Computed values

formula & symmetry & method & result & measured \\
\hline
V6Mo5Fe & Immm, no. 71 & DFT (r2SCAN) & elastic constant (C11) 318 GPa; elastic constant (C12) 130 GPa; elastic constant (C13) 196 GPa; elastic constant (C22) 388 GPa; elastic constant (C23) 130 GPa; elastic constant (C33) 319 GPa & - \\
2H beta-GaSe & - & GW (G₀W₀@r²SCAN) & calculated band gap 2.22 eV & band gap = 2.0 eV \\
Ti3CuGa2 & Cmmm, no. 65 & DFT (r2SCAN) & nearest neighbours (Ti–Ga) 2.73 Å; nearest neighbours (Cu–Ga) 2.75 Å; nearest neighbours (Ti–Cu) 2.77 Å & - \\
K3Ac2NpS6 & C2/m, no. 12 & r²SCAN+rVV10 & sizes of spin moments (with spin-orbit coupling, Np) 3.53 μB & - \\
Hf4Mo2C3As3 & C2/c, no. 15 & DFT (r2SCAN) & mean Bader charge (Hf) 1.85 e; mean Bader charge (Mo) 1.03 e; mean Bader charge (C) -1.93 e; mean Bader charge (As) -1.22 e & - \\
LaTiSbO6 & Pna21 & DFT (r2SCAN) & hole mass (along a) 3.6 m_e; hole mass (along c) 5.0 m_e; hole mass (along b) 11 m_e & - \\
La8Cu2Al & C2/m & DFT (r2SCAN) & electrons per atom (filled shells, La 5d) 2.3; band centre from the Fermi level (filled shells, La 5d) -1.21 eV; electrons per atom (filled shells, La 4f) 0.1; band centre from the Fermi level (filled shells, La 4f) -0.89 eV; electrons per atom (filled shells, Cu 3d) 9.6; band centre from the Fermi level (filled shells, Cu 3d) -3.17 eV & - \\
Sr2NpS4 & Pbam, no. 55 & r²SCAN+rVV10 & mean Bader charge (Sr) 1.54 e; mean Bader charge (Np) 2.07 e; mean Bader charge (S) -1.29 e & - \\